Simulation summary

formula & symmetry & case & observed & method & atomic volume [Å3/atom] \\
\hline
α-GaPO4 & P3121 & at 8 GPa & GaPO4 (P3121) at ambient pressure: volume 12.60 Å³/atom (173 K, diffraction) & SevenNet-l3i5 (machine-learned potential) & 11.6 \\